First-principles data

[SevenNet-l3i5 (machine-learned potential)] In2Lu3P5 (space group C2/m, no. 12): V/N = 21.2 Å^3/atom
[rigid-ion Morse (force field)] Al2SiO5 (space group Pnnm): V/N = 10.5 Å^3/atom [experiment: volume 10.70 Å³/atom (298 K, diffraction)]
[MACE-MPA-0 (machine-learned potential)] VNb2TaC2 (space group Cm, no. 8), +2.4% strain applied along the [100] axis: V/N = 13.4 Å^3/atom
[GFN1-xTB (tight binding)] Ti5ZrN6 (space group C2/m, no. 12), +2.4% strain applied along the [010] axis: V/N = 9.4 Å^3/atom
[PBEsol] W4Mo (space group R-3m): V/N = 15.7 Å^3/atom
[SevenNet-l3i5 (machine-learned potential)] Sc2InGaO6 (space group P-3m1), -1.5% uniaxial strain along [0001]: V/N = 12.5 Å^3/atom
[EAM (force field)] ZrCu (space group Cm, no. 8) (remark: doubtful: it relaxed to a cell whose proportions differ from the given one's by over 8%): V/N = 18.2 Å^3/atom
[rev-vdW-DF2] Ge2SiC (space group P3m1, no. 156), pressurized to 0.5 GPa: V/N = 16.4 Å^3/atom
[PBEsol] GaAl2P3 (space group Cc, no. 9), (001) plane strained biaxially by -1.5%: V/N = 19.9 Å^3/atom
[PET-OMat-S (machine-learned potential)] PtAg (space group P-6m2): V/N = 16.4 Å^3/atom
[r²SCAN] ordered ZnSe0.5Te0.5 (space group R3m, no. 160): V/N = 25.6 Å^3/atom
[MACE-MPA-0 (machine-learned potential)] Sn2BiKO6 (space group P4/mmm, no. 123): V/N = 13.7 Å^3/atom
[PBE] cubic ZrPbO3 (space group Pm-3m, no. 221), pressurized to 8 GPa: V/N = 14.0 Å^3/atom [experiment: ZrPbO3 (Pbam) at ambient pressure: volume 14.25 Å³/atom (300 K, diffraction)]
[TPSS] ordered ZnS0.5Se0.25Te0.25 (space group Pmm2, no. 25): V/N = 22.6 Å^3/atom
[CHGNet 0.3.0 (machine-learned potential)] Si6C5Ge (space group Cm, no. 8), -1.6% strain applied along the [001] axis: V/N = 11.8 Å^3/atom
[r²SCAN] ordered Ta0.5Nb0.5As0.5P0.5 (space group Imm2, no. 44): V/N = 16.7 Å^3/atom
[PBE] FeTaS4 (space group Cmmm), +0.5% biaxial strain in the (001) plane: V/N = 18.4 Å^3/atom
[PBEsol] GaRbH4 (space group I-4m2, no. 119): V/N = 16.4 Å^3/atom
[PBE] ordered Hf0.5Zr0.5C (space group R-3m, no. 166), (0001) plane strained biaxially by -2%: V/N = 12.3 Å^3/atom
[r²SCAN] InGaO3 (space group R-3): V/N = 11.1 Å^3/atom [experiment: InGaO3 (P63/mmc): volume 11.42 Å³/atom (diffraction)]
[GFN1-xTB (tight binding)] ordered AgCl0.5Br0.5 (space group P4/mmm, no. 123): V/N = 23.5 Å^3/atom
[MACE-MPA-0 (machine-learned potential)] TaSnBa2O6 (space group P4/mmm, no. 123): V/N = 15.0 Å^3/atom
[PBE] fluorite-type MgF2 (space group Fm-3m), at 4 GPa: V/N = 10.0 Å^3/atom [experiment: MgF2 (P42/mnm) at ambient pressure: volume 10.73 Å³/atom (diffraction)]
[PET-OMAD-S (machine-learned potential)] HgSnNAs (space group P3m1): V/N = 22.1 Å^3/atom